Sn₂FeLiO₆ (C2/c), (001) facet, 5.5 Å thin film / r²SCAN+rVV10 (remark: not the ground state) / ionization potential (IP) 6.68 eV
Ba₃Na₃AsSb₂, film, in (10-10) orientation,, film thickness ~7 Å, plane indexed on the ordered lattice / mBEEF / ionization potential (IP) 3.09 eV
CdCl2 (R-3m), sheet, 5 layers / HSE06@PBE / ionization potential (IP) 8.87 eV
Hg₄PbSe₅ (Imm2), (100) facet, 4.4 Å thin film / HISS / ionization potential (IP) 6.25 eV
ordered In₂S₁.₅Se₁.₅ (C2), (100) facet, 4.9 Å thin film / TM / ionization potential (IP) 6.04 eV
Hf₅SSe₈Te (Cm), nanosheet, 2-layer / vdW-DF-cx / ionization potential (IP) 5.51 eV
Cd3Zn3S4Se2 (C2), (100) surface, 6.0 Å film / r²SCAN+SOC / ionization potential (IP) 6.10 eV
SnGeO₃ (P2₁/c), nanosheet, 1 monolayer / DFT-HSE06 / ionization potential (IP) 6.47 eV
IrBiTe (P213), (001) surface, 16.3 Å film / HSE12 / ionization potential (IP) 5.08 eV
radium telluride, film, in (110) orientation,, around 13 angstroms thick, outermost radium swapped out for strontium / DFT-HSE06 / ionization potential (IP) 4.65 eV
In2HfSiO7 (Cm), (010) surface, 8.8 Å film / mBEEF / ionization potential (IP) 7.32 eV
HfTiS4 (P21), (100) surface, 5.8 Å film / DFT-r2SCAN / ionization potential (IP) 5.68 eV
IrSb₂ (P2₁/c), (010) facet, 6.6 Å thin film / SCAN+rVV10 / ionization potential (IP) 4.80 eV
rock-salt SnSe (Fm-3m), (110) surface, 12.6 Å film / optB88-vdW / ionization potential (IP) 4.71 eV [experiment: SnSe (orthorhombic (GeS-type, Pnma)): ionisation energy 4.92 eV ((100) face, XPS secondary cut-off)]
Al₂In₃P₄As (C2), (100) facet, 13.6 Å thin film / DFT-r2SCAN / ionization potential (IP) 4.70 eV
YAlN2 (Pna21), (100) surface, 11.9 Å film / DFT (LDA) / ionization potential (IP) 3.51 eV
ZrSSe (Pnma), (010) surface, 3.8 Å film / DFT-r2SCAN / ionization potential (IP) 6.36 eV
CsRbPdSe2 (Imm2), (010) surface, 15.2 Å film / DFT-PBEsol / ionization potential (IP) 3.90 eV
VSe2, I substituting for Se in a sheet, 12.5% I / optB86b-vdW+U (remark: doubtful) / ionization potential (IP) 5.30 eV
melilite-type Y₂Be₂SiO₇, (100) facet, 10.9 Å thin film / optB86b-vdW / ionization potential (IP) 5.97 eV
ordered Mg₀.₇₅Zn₀.₂₅O (P4/nmm), (100) facet, 4.5 Å thin film / rVV10 / ionization potential (IP) 4.28 eV
titanium(II) bromide, nanosheet / HISS / ionization potential (IP) 4.91 eV
Cd5OS4 (I-4m2), (100) surface, 4.1 Å film / DFT-r2SCAN (remark: doubtful: the cells may differ in a second way, such as a distortion that only some of them made, so their differences needn't come from the stated change) / ionization potential (IP) 5.91 eV
CsClF₂ (C2/m), (100) facet, 12.5 Å thin film / TPSS / ionization potential (IP) 6.97 eV
PtHfS₃Se, nanosheet / HSEsol (remark: doubtful) / ionization potential (IP) 6.64 eV
Hg2Zn3SeTe4 (R3m), (11-20) surface, 4.4 Å film / N12 / ionization potential (IP) 5.13 eV
Ag₅F₄Br (I4/m), (100) facet, 3.9 Å thin film / BEEF-vdW / ionization potential (IP) 5.62 eV
GaInSeTe, lead on the indium site (PbIn) in a sheet, 1 of 9 replaced / HISS (remark: doubtful) / ionization potential (IP) 4.57 eV
AuGaSe2 (P42/m), (101) surface, 13.2 Å film / DFT (LDA) / ionization potential (IP) 6.10 eV
Zn₂MgS₂Te (Imm2), (100) facet, 10.0 Å thin film / DFT (LDA) / ionization potential (IP) 5.41 eV
MgSnZn2O4 (Cm), (010) surface, 5.0 Å film / DFT-PBEsol / ionization potential (IP) 4.84 eV
silver thioaluminate (Pna2₁), (010) facet, 11.8 Å thin film / DFT-HSE06 / ionization potential (IP) 6.82 eV